Simulation summary

Q: What does LDA give for Si (#221) ((111) biaxial strain, ε = +2%)?
A: The mean atomic volume is 16 Å³/atom.
Experimentally, unstrained Si (Fd-3m) has a volume of 20.02 Å³/atom (298 K, diffraction).